First-principles data

| Compound | Symmetry | lab value | Functional | Remark | Result |
|---|---|---|---|---|---|
| AgSe₆Br₂ | P1̄, #2 | - | DFT-HSE06 | - | calculated smallest direct band-gap energy E_g,dir 0.99 eV; ρ_calc 4.49 g/cc; energy relative to the most stable decomposition products 54 meV/atom |
| Nd₂GeI₂ | P3̄m1, #164 | - | HSE06+D3 | 4f levels left out | calculated smallest direct band-gap energy E_g,dir 0.59 eV |
| In₄HgP₄S | R3m, #160 | - | DFT-r2SCAN | - | calculated smallest direct band-gap energy E_g,dir 0.75 eV |
| Sn₂TiO₆ | P4₂/mnm, #136 | - | DFT-r2SCAN | - | calculated smallest direct band-gap energy E_g,dir 2.23 eV |
| AlMg₂CuSe₄ | I4̄2m, #121 | - | DFT-HSE06 | - | calculated smallest direct band-gap energy E_g,dir 2.72 eV; calculated band-gap energy (incl. SOC) 2.67 eV |
| AgGa3P2Se2 | P-4m2 | - | DFT-r2SCAN | - | calculated smallest direct band-gap energy E_g,dir 1.00 eV |
| Bi₂OS₂ | C2/m, #12 | Bi2OS2 (P4/nmm): optical gap 0.99 eV (from a Tauc plot that assumes a direct transition, at an unstated temperature, by diffuse reflectance, on a powder) | DFT-HSE06 | - | calculated smallest direct band-gap energy E_g,dir 2.15 eV |
| Dy2MgTiO6 | P21/c | - | PBE0 | 4f levels left out | calculated smallest direct band-gap energy E_g,dir 5.98 eV |
| GaCdAgTe₃ | I4̄2d, #122 | - | DFT-HSE06 | - | calculated smallest direct band-gap energy E_g,dir 1.21 eV |
| Mo₂ScKO₈ | P3̄m1, #164 | - | DFT-HSE06 | - | calculated smallest direct band-gap energy E_g,dir 5.19 eV; calculated band-gap energy (incl. SOC) 5.17 eV |
| GaS | R3̄m, #166 | GaS (3-layer polytype, R-3m): band gap 2.55 eV (film, room-temperature photoluminescence) | DFT-HSE06 | - | calculated smallest direct band-gap energy E_g,dir 2.58 eV |
| Cd₂MgTe₃ | Imm2, #44 | - | DFT-HSE06 | - | calculated smallest direct band-gap energy E_g,dir 2.13 eV |